First-principles data

We ran HSE03 on In2AlPBi2 (I-4m2) and found that its calculated band gap E_g is 0.0 eV. When rock-salt cadmium sulphide is calculated with SevenNet-l3i5 (machine-learned potential), the average volume per atom is 21 Å³/atom. Experiment gives CdS (F-43m) a volume of 24.81 Å³/atom (diffraction). We ran SG4 on ZnSnTe2 (R-3m) ((2+2) SL) and found that its average volume per atom is 26 Å³/atom. When ZrPdPtSi2 (I-4m2) is calculated with DFT-r2SCAN, the average volume per atom is 16 Å³/atom. We ran mTASK on Ge4SeSTe2 (Pm) ((1+1) SL) and found that its harmonic mean of the directional hole effective masses is 0.331 mₑ and its median optical transition energy is 3.581 eV. When Zr2SnPt (C2/m) (2 + 2 superlattice) is calculated with DFT-HSE06, the calculated band gap E_g is 0.0 eV. We ran DFT-r2SCAN on Ru2BC (P-6m2) (3 + 3 superlattice) and found that its average DOS within approximately ±0.4 eV of the Fermi level is 0.352 states/eV per atom. We ran WC on Pb2SeS (R-3m) ((1+1) SL) and found that its bulk modulus is 61 GPa. We ran SevenNet-0 (machine-learned potential) on NbIrCo2 (Ama2) and found that its elastic Debye temperature θ_D is 283.4 K. When SrAgBi (P6_3mc) is calculated with optB88-vdW, the calculated band gap E_g is 0.0 eV. When CrMoP2 (P-3m1) ((1+1) SL) is calculated with DFT-r2SCAN, the average DOS within approximately ±0.4 eV of the Fermi level is 0.504 states/eV per atom. We ran DFT-PBEsol on FeNiZn4CdAg (Pmmm) ((1+1) SL) (remark: doubtful) and found that its magnetic moment is 0.3 μB/atom.